[optB88-vdW] monoclinic Pt5S2Se8 (C2/m), two-dimensional crystal, thickness of 2 layers: cleavage energy Ecl = 0.47 J/m2
[PBEsol] reidite (ZrSiO4) (I41/a): average ε∞ = 4.591, direction-averaged n(0) = 2.143, double refraction (ne − no) = -0.012; vs measured: ZrSiO4 (phase not stated): electronic permittivity 3.8 (refractive index squared); ZrSiO4 (zircon, I41/amd): refractive index 1.923 (at 589.3 nm, 293 K), size of the birefringence 0.062 (single crystal)
[PBEsol] orthorhombic CsRbTl2BrCl5 (Imm2): volumetric mass density = 4.234 g/cc, mean nearest-neighbor separation = 2.839 angstrom, a-axis length = 7.739 angstrom, lattice parameter b = 7.889 angstrom, unit-cell parameter c = 11.36 angstrom, mean bond length at the Cs site for 12-fold coordination = 3.960 angstrom
[LDA] trigonal Ge2Sb2S5 (P-3m1), two-dimensional crystal, thickness of 2 layers: electron affinity χ = 5.02 eV
[PBE] (001)-oriented cubic HfP surface (Fm-3m), t_film = 15.7 Å: mean density of states in a window of roughly ±0.2 eV centred on EF = 0.401 states/eV per atom
[LDA] 2H-SiC (P63mc), neutral lithium in an interstitial position, supercell size: 36 atoms (remark: doubtful): net spin magnetisation per cell = 0.002 Bohr magnetons, largest local magnetic moment (spin contribution) = 0.000 Bohr magnetons
[PBEsol] (11-20)-oriented trigonal Ge5Si2C surface (P3m1), t_film = 5.7 Å (remark: doubtful): mean density of states in a window of roughly ±0.2 eV centred on EF = 0.196 states/eV per atom
[PBE+D4] KAgSb2S4 (C2), (100) surface, 6.8 Å film: calculated band-gap energy = 1.68 eV
[PBE] tetragonal LaB5C (P4mm): mean atomic volume = 9.8 Å³ per atom
[PBEsol] orthorhombic Ti2CN (Pmmn): a-axis length = 3.004 angstrom, lattice parameter b = 4.245 angstrom, unit-cell parameter c = 6.022 angstrom, volumetric mass density = 5.266 g/cc, mean nearest-neighbor separation = 2.113 angstrom, shortest interatomic distance = 2.104 angstrom
[AM05] rhombohedral Al4C3, carbon-site arsenic (5-fold site), +1.5% biaxial strain in the (0001) plane, 1/12 doping (remark: doubtful: it includes the strain energy of another functional's geometry): energy of substitution = 2.53 eV
[PBE] (100)-oriented D022 Ni3Nb surface, t_film = 5.5 Å: surface energy = 2.56 J/m2
[MACE-MPA-0 (machine-learned potential)] α-quartz SiO2 (P3121): mean atomic volume = 13.4 Å³ per atom; vs measured: volume 12.56 Å³/atom (diffraction)
[PBEsol] (11-20)-oriented rhombohedral Hg4CdSeTe4 surface (R3m), t_film = 4.6 Å: mean nearest-neighbor separation = 2.694 angstrom, z_max − z_min of the slab's atomic positions = 2.899 angstrom, shortest interatomic distance = 2.576 angstrom
[PBEsol] orthorhombic TiSi (Cmmm), titanium-site scandium, 1-in-16 replacement: mean density of states in a window of roughly ±0.4 eV centred on EF = 0.602 states/eV per atom
[PBEsol] (11-20)-oriented rhombohedral NaLaO2 surface (R-3m), t_film = 7.3 Å: surface energy = 1.01 J/m2
[PBE] orthorhombic Na4Ag2SbAs (Amm2) (remark: doubtful): average ε∞ = 12.27, direction-averaged n(0) = 3.502
[PBE] LaRhSb (P-62m): formation enthalpy = -0.93 eV atom⁻¹
[PBEsol] tetragonal InGaTe5 (I-4) (remark: doubtful): average ε∞ = 16.85, direction-averaged n(0) = 4.104
[LDA] (11-20)-oriented rhombohedral CdGeP2 surface (R3m), t_film = 8.0 Å: calculated band-gap energy = 0.40 eV; vs measured: bulk CdGeP2 (chalcopyrite, I-42d): band gap 1.72 eV
[r2SCAN+D3(BJ)-ATM] trigonal TiO2 (P3121), neutral hydrogen in an interstitial position, oxygen-rich, 27 atoms/cell (remark: doubtful: it includes the strain energy of another functional's geometry): ΔEf = 1.13 eV
[PBE] (001)-oriented tetragonal RuIn3 surface (P42/mnm), t_film = 3.6 Å: electron affinity χ = 3.96 eV
[PBE] pyrochlore In2Si2O7: highest Gamma-point phonon wavenumber of the calculated cell = 793.8 cm⁻¹
[MACE-MPA-0 (machine-learned potential)] monoclinic YSc4Al2N7 (Cm), neutral yttrium-on-scandium antisite defect (site 2 of 4), 42-atom simulation cell, with respect to the elemental phases: ΔEf = 0.86 eV